| compound | space group | case | measured | theory | remark | result |
|---|---|---|---|---|---|---|
| Bi$_2$SeTe$_2$ | No. 166 | - | highest zone-centre phonon 157.7 cm⁻¹ (8 K, Raman scattering) | PBE+D3(BJ) | without LO-TO splitting | top optical phonon 150 cm-1 |
| thallium lead iodide (TlPbI$_3$) | No. 221 | at 2 GPa | TlPbI3 (Cmcm) at ambient pressure: volume 40.81 Å³/atom (diffraction) | MACE-MPA-0 (machine-learned potential) | - | volume 46 Å³/atom |